Computed values

Zn3V2O8 (space group P-1), at 15 GPa | HSE (remark: without LO-TO splitting) | top zone-centre optical mode 940 cm⁻¹
B3 BeSe, -2.4% biaxial strain parallel to (111) | HSE (remark: without LO-TO splitting) | top zone-centre optical mode 548 cm⁻¹ [measured: BeSe (F-43m): highest zone-centre phonon 501 cm⁻¹ (film, Raman scattering)]